Calculated properties

[hybrid DFT (HSE06)] AgCrKO4 in P6_3: theoretical E_g^dir = 3.55 eV
[r2SCAN+D4] AgCl2I in Ibam: theoretical E_g^dir = 1.75 eV
[hybrid DFT (HSE06)] Ag2BaSiTe4 in I-42m: theoretical E_g^dir = 0.62 eV
[hybrid DFT (HSE06)] KCuO in Pnma: theoretical E_g^dir = 2.64 eV, theoretical density = 3.09 g/cc, decomposition energy ΔE_d (compound minus competing phases) = 28 meV/atom [experimental value: KCuO (KAgO type, I-4m2): density 3.27 g/cm³ (directly measured density)]
[hybrid DFT (HSE06)] CClO2Rb in C2/m: theoretical E_g^dir = 5.47 eV, theoretical density = 1.97 g/cc, decomposition energy ΔE_d (compound minus competing phases) = 36 meV/atom
[r2SCAN+rVV10] ClCs3H4Hg in I4/mcm: theoretical E_g^dir = 3.61 eV
[hybrid DFT (HSE06)] BiSbI2 in C2/m: theoretical E_g^dir = 1.28 eV
[vdW-DF-cx] Pb(OH)Cl in C2/m: theoretical E_g^dir = 2.82 eV
[r2SCAN+rVV10] Ge2P2S6 in C2/m: theoretical E_g^dir = 1.69 eV
[vdW-DF-cx] BaCl6Pb2 in P-62m: theoretical E_g^dir = 3.29 eV
[hybrid DFT (HSE06)] As2HgK4 in R-3m: theoretical E_g^dir = 1.43 eV
[hybrid DFT (HSE06)] Tl2Te3 in C2/c: theoretical E_g^dir = 1.19 eV [experimental value: band gap 0.68 eV]